First-principles data

tetragonal V₃Pt (P4/mmm, tetragonal), non-spin-polarized by r2SCAN meta-GGA => volume 13.7 Å³ per atom [experiment: V3Pt (Pm-3n): volume 13.89 Å³/atom (diffraction)]
rhombohedral PdIn₂Te₃ (R-3m, rhombohedral) by DFT (PBEsol) => volume 26.5 Å³ per atom
rhombohedral Cs₂Pb₂Si₃O₉ (R3, rhombohedral) by r2SCAN meta-GGA => volume 20.1 Å³ per atom
Ta4PTe4 (P4/mcc) by DFT (PBEsol) => volume 28.9 Å³ per atom
monoclinic HfTa₃N₆ (C2/m, monoclinic) by DFT (PBE) => volume 12.6 Å³ per atom
monoclinic Cd₂(O₂)F₂ (P2₁/c, monoclinic) by r2SCAN meta-GGA => volume 12.9 Å³ per atom
rhombohedral MgHfAs₂ (R-3m, rhombohedral) by r2SCAN meta-GGA => volume 20.5 Å³ per atom
Ba2SrO2 (Cmcm) by r2SCAN meta-GGA => volume 43.8 Å³ per atom
NaCuH3 (Pm-3m) by r2SCAN meta-GGA => volume 8.3 Å³ per atom
double perovskite Ba₂CoWO₆ by r2SCAN+U => volume 13.4 Å³ per atom [experiment: volume 13.33 Å³/atom (diffraction)]
rhombohedral MgCd₂MoO₆ (R3, rhombohedral) by r2SCAN meta-GGA => volume 12.2 Å³ per atom
KIrSnH6 (R3m) by r2SCAN meta-GGA => volume 13.5 Å³ per atom
ScAl3B8 (P6/mmm) by r2SCAN meta-GGA => volume 8.8 Å³ per atom
trigonal Nb₄TcSb (P3m1, trigonal) by DFT (PBEsol) => volume 17.3 Å³ per atom
monoclinic ordered GeI₀.₅Cl₁.₅ (Cm, monoclinic) by r2SCAN meta-GGA => volume 36.0 Å³ per atom
Na4ZnPBr3 (P63/mmc) by r2SCAN meta-GGA => volume 23.8 Å³ per atom